Simulation summary

* Sn3SSe2 [P-3m1, No. 164]: PET-MAD-S 1.6 (machine-learned potential) volume per atom 26 Å³ per atom
* wurtzite beryllium telluride [P6_3mc, No. 186], -0.75% biaxial strain in the (0001) plane: GFN1-xTB (tight binding) volume per atom 21 Å³ per atom
* PtPdNi2Si4 [Pm, No. 6]: DFT-PBEsol volume per atom 13 Å³ per atom
* Ge5SSe4 [Immm]: DFT-r2SCAN volume per atom 22 Å³ per atom
* Sc3HfIr8 [R3m]: DFT (LDA) volume per atom 16 Å³ per atom
* TiTa2NbC4 [C2/m], -1% uniaxial strain along [100]: DFT-r2SCAN volume per atom 11 Å³ per atom
* B2NP [Cmm2, No. 35]: GFN1-xTB (tight binding) volume per atom 13 Å³ per atom
* BaSr2MgSi2O8 [P-3m1]: SevenNet-0+D3(BJ) (machine-learned potential) volume per atom 13 Å³ per atom
* GeBi2Te4 [I-4m2, No. 119]: MACE-MPA-0 (machine-learned potential) volume per atom 34 Å³ per atom; vs observed: GeBi2Te4 (R-3m): volume = 29.61 Å³/atom (diffraction)
* Lu2GaScS6 [P-6m2]: DFT (LDA) volume per atom 22 Å³ per atom
* ordered Cd0.75Zn0.25Se [P-43m, No. 215]: PBEsol+D3(BJ) volume per atom 26 Å³ per atom
* InCu3O2 [Cmme]: r2SCAN+D4 volume per atom 15 Å³ per atom
* Ir2ZnB2 [I4/mmm, No. 139]: revPBE volume per atom 11 Å³ per atom; vs observed: volume = 11.08 Å³/atom (diffraction)
* Mg2GeSiN4 [Pc, No. 7], +3.6% uniaxial strain along [100]: PET-OMAD-S (machine-learned potential) volume per atom 11 Å³ per atom
* ordered Cd0.5Hg0.5Te [P3m1, No. 156]: PW91 volume per atom 37 Å³ per atom
* K2Fe2V4O13 [C2/m, No. 12]: PBE+U volume per atom 13 Å³ per atom